Calculated properties

## BaPbSn2O6 (Amm2, No. 38), +0.5% (001) biaxial strain
PET-OMat-S (machine-learned potential) results
volume: 14.6 Å³/atom

## Bi2TaAsO8 (P2/c)
SevenNet-l3i5+D3(BJ) (machine-learned potential) results
volume: 15.1 Å³/atom

## C6N6O3 (P2_1, No. 4), at 4 gigapascals
rVV10 results
volume: 10.8 Å³/atom

## ZnHfO3 (R-3, No. 148), at 6 gigapascals
r2SCAN meta-GGA results
volume: 11.1 Å³/atom

## Mn7Cr (I4/mmm, No. 139)
r2SCAN meta-GGA results
remark: doubtful
volume: 12.9 Å³/atom

## C14H14Cl2N2OZn (P-1, No. 2), at 2 gigapascals
rVV10 results
remark: doubtful: the cell isn't fully relaxed
volume: 9.5 Å³/atom
experiment: C14H14Cl2N2OZn (P-1) at ambient pressure: volume 11.29 Å³/atom (293 K, diffraction)

## Cr2Co5Ni (I4/mmm, No. 139)
r2SCAN+rVV10 results
volume: 10.9 Å³/atom

## TiMoMn4 (F-43m, No. 216), -1.6% (001) biaxial strain
MACE-MPA-0 (machine-learned potential) results
volume: 12.5 Å³/atom

## Zr5Sn2C3 (R-3m, No. 166)
HSE06 hybrid DFT results
volume: 16.9 Å³/atom

## Pb3Mg2S5 (R3m, No. 160)
r2SCAN+rVV10 results
volume: 25.6 Å³/atom

## niobium gallium carbide MAX phase (P6_3/mmc, No. 194), +0.5% strain applied along the [0001] axis
r2SCAN meta-GGA results
volume: 14.5 Å³/atom

## C14H16N2O6 (P-1, No. 2), at 8 gigapascals
SCAN+rVV10 results
volume: 6.7 Å³/atom
experiment: C14H16N2O6 (P-1) at ambient pressure: volume 9.51 Å³/atom (298 K, diffraction)

## antiferrodistortive strontium titanium trioxide, +1.5% (110) biaxial strain
rigid-ion Morse (force field) results
remark: doubtful
volume: 12.3 Å³/atom
experiment: unstrained SrTiO3 (I4/mcm): volume 11.84 Å³/atom (diffraction)

## AgInSeS (R3m, No. 160)
DFT (PBEsol) results
volume: 20.4 Å³/atom

## HfTi2SiO8 (Immm, No. 71)
SevenNet-0+D3(BJ) (machine-learned potential) results
volume: 10.3 Å³/atom

## Ba2LuBiAu2Te6 (C2/m, No. 12)
PET-OMat-S (machine-learned potential) results
volume: 32.9 Å³/atom

## Ra2Sr2SiGe (P-4m2)
HSE12s results
volume: 42.5 Å³/atom

## Pb2HgO2Cl2 (C2/m, No. 12)
r2SCAN meta-GGA results
volume: 22.3 Å³/atom

## manganese fluorotitanate (Fm-3m, No. 225), -1.5% (111) biaxial strain
WC results
volume: 15.4 Å³/atom

## PtAgCu2Al6 (P3m1, No. 156)
HSE03+SOC results
volume: 15.9 Å³/atom

## MnFePtNi (P4mm, No. 99), at 6 gigapascals
PET-OMat-S (machine-learned potential) results
remark: not the ground state
volume: 12.9 Å³/atom

## Au2ZnSiS4 (I-4, No. 82)
DFT (PBEsol) results
volume: 19.9 Å³/atom

## C5H5BO4 (P21/c), -2.4% biaxial strain in the (001) plane
r2SCAN+D3(BJ) results
volume: 9.2 Å³/atom
experiment: unstrained C5H5BO4 (P21/c): volume 10.04 Å³/atom (100 K, diffraction)

## CaAuGa6 (P4/mmm), at 15 GPa
r2SCAN meta-GGA results
volume: 16.7 Å³/atom

## HoCo3Cu2 (P6/mmm)
MACE-MPA-0 (machine-learned potential) results
volume: 14.0 Å³/atom

## TiSiC2 (P-4m2)
r2SCAN meta-GGA results
volume: 11.7 Å³/atom

## La2HfRh4Pb3 (P-4m2, No. 115)
r2SCAN meta-GGA results
volume: 22.7 Å³/atom

## Nb4W3Mo2 (P-3m1, No. 164)
MS1 results
volume: 16.5 Å³/atom

## Sr2Ag2PSb (P-6m2, No. 187)
HSE12s+SOC results
volume: 26.2 Å³/atom

## SnSi8C (R3m, No. 160)
DFT (PBEsol) results
volume: 19.2 Å³/atom

## Cd4ZnHgSe5Te (Cm, No. 8), +1.5% strain applied along the [001] axis
HSE06 hybrid DFT results
volume: 29.2 Å³/atom

## cubic germanium(II) sulfide (Fm-3m, No. 225)
DFT (PBEsol) results
volume: 19.0 Å³/atom
experiment: GeS (Pnma): volume 20.48 Å³/atom (diffraction)